{"compound": "TiO₂ (001) surface", "space_group": "No. 62", "system": "slab thickness = 4.5 Å", "method": "Buckingham (force field)", "specific surface energy [J/m²]": 0.74, "expt.": "TiO2 (rutile, P42/mnm): mean surface energy 2.2 J/m² (anhydrous surface)"}
{"compound": "Sn₂GeSeTe₂", "space_group": "No. 156", "method": "PBEsol", "Hill-averaged shear modulus GH [GPa]": 27.94, "E_Hill [GPa]": 68.91, "elastic modulus C11 [GPa]": 90.22, "elastic modulus C12 [GPa]": 22.01, "elastic modulus C13 [GPa]": 29.35}
{"compound": "MnPS₃", "space_group": "No. 12", "system": "freestanding sheet, 2 layers thick", "method": "LDA", "remark": "not the ground state", "work function [eV]": 5.39, "expt.": "MnPS3 (layered MPS3 structure, C2/m): work function 5.45 eV (few layers, 13 layers, (001) face, ARPES secondary electron cutoff)"}
{"compound": "TiSTe", "space_group": "No. 156", "system": "freestanding sheet, 2 layers thick", "method": "PBE", "DOS near EF (about ±0.2 eV) [states/eV per atom]": 0.417}
{"compound": "SrCo₂As₂", "space_group": "No. 139", "method": "r2SCAN", "total magnetic moment per atom [μB/atom]": 0.24}
{"compound": "o-HfO₂ (100) surface", "space_group": "No. 29", "system": "slab thickness = 10.4 Å", "method": "PBEsol", "VBM depth below vacuum [eV]": 7.21}
{"compound": "Ge", "system": "substitutional N, 1/32 substitution", "method": "PBEsol", "DOS near EF (about ±0.4 eV) [states/eV per atom]": 0.115}
{"compound": "LaZnSbO", "system": "film, in (100) orientation,, film thickness ~8 Å, plane indexed on the ordered lattice", "method": "r²SCAN+D3(BJ)", "theoretical band gap [eV]": 0.77}
{"compound": "Fe₂CoNi (110) surface", "space_group": "No. 123", "system": "slab thickness = 3.4 Å", "method": "vdW-DF-C09", "DOS near EF (about ±0.2 eV) [states/eV per atom]": 1.296, "near-EF spin polarization [%]": -60.89, "highest spin moment of any atom [Bohr magnetons]": 2.805}
{"compound": "ordered Cd₀.₅Zn₀.₅Se", "space_group": "No. 160", "system": "Hg substitutional on Zn, 1/7 substitution", "method": "HSE06@PBE", "theoretical widest gap in the density of states around EF [eV]": 1.533, "theoretical HOMO-LUMO energy gap ΔEHL [eV]": 1.533, "expt.": "undoped Cd0.5Zn0.5Se (alloy, F-43m): band gap 2.1 eV (experimental value quoted from Adachi's 2009 compilation)"}
{"compound": "α-quartz GeO₂", "method": "r2SCAN", "enthalpy of formation [eV atom⁻¹]": -1.78, "expt.": "formation enthalpy -551 kJ/mol (hexagonal, 298 K)"}
{"compound": "ordered PbSe₀.₈Te₀.₂ (100) surface", "space_group": "No. 12", "system": "slab thickness = 18.9 Å", "method": "PBEsol", "VBM depth below vacuum [eV]": 4.48}